Compound, Symmetry, System, experiment, Functional, Result
intermetallic RhPtCu6, P-6m2, +2% (10-10) biaxial strain, -, DFT (PBEsol), calculated energy band gap 0.0 eV
GaAl4As4Sb, R3m, -1.6% biaxial strain in the (0001) plane, -, DFT (PBE), energy difference ΔE with respect to the unstrained lattice 5.636 meV per atom; mean in-plane stress σ∥ (positive = tensile) -2.308 GPa
Eu2Zr2Si3Sb5, P-4m2, -, -, PBE+U, unit-cell parameter a 3.879 angstrom; cell parameter along the c axis 19.61 angstrom
wurtzite CdS, P63mc, +0.8% biaxial strain in the (0001) plane, unstrained CdS (P63mc): volume = 25.12 Å³/atom (diffraction), DFT-LDA, V/N 24 Å^3/atom
KLi2CuO2 (potassium lithium copper oxide), I4mm, -, -, DFT (PBEsol), formation enthalpy -1.3 eV per atom
Sc2BiNiO6 (scandium bismuth nickel oxide), R3, -, -, DFT (PBEsol), formation enthalpy -2.2 eV per atom
intermetallic Co4AgCu3, I4/mmm, -, -, EAM (force field), min. optical phonon freq. at Γ (imag. as negative) 106.1 cm-1
LaYAl2O6 (lanthanum yttrium aluminum oxide), R32, -, -, DFT (PBE), conduction-band effective mass 1.31 m₀
Na2ZnBr4 (sodium zinc bromide), Pnma, -2.25% (001) biaxial strain, -, DFT (PBEsol), energy difference ΔE with respect to the unstrained lattice 2.342 meV per atom; mean in-plane stress σ∥ (positive = tensile) -0.518 GPa
intermetallic LuPt5, P6/mmm, -, -, PET-OMat-S (machine-learned potential), V/N 18 Å^3/atom
VSnO4 (vanadium tin oxide), Cmmm, pressure: 3 GPa, -, DFT (PBE), V/N 11 Å^3/atom
Ga7P4As2Sb, R3m, +0.75% uniaxial strain along [0001], -, DFT (PBE), mean transverse normal strain -0.133 %
intermetallic TlBi, Pm-3m, -, a = 3.99 Å (CsCl type (B2)), DFT (PBEsol), unit-cell parameter a 3.885 angstrom; crystal density 11.71 g cm⁻³; avg. NN distance rNN 3.364 angstrom; d_min(Bi–first shell) 3.364 angstrom; longest Bi–neighbour distance in the first coordination sphere 3.364 angstrom
InBN2, I-42d, -, -, DFT-LDA, conduction-band effective mass 0.37 m₀
Ta4Nb2N3 (tantalum niobium nitride), Cm, -1% (001) biaxial strain, -, r2SCAN meta-GGA, unit-cell parameter a 5.253 angstrom; cell length b 9.073 angstrom; cell parameter along the c axis 4.998 angstrom; crystal density 13.27 g cm⁻³; avg. NN distance rNN 2.144 angstrom; d_min(Ta–first shell) 2.135 angstrom
Sr2RuNbO6 (strontium ruthenium niobium oxide), P4/mmm, pressure: 3 GPa, -, DFT (PBEsol), relative volume change -1.512 %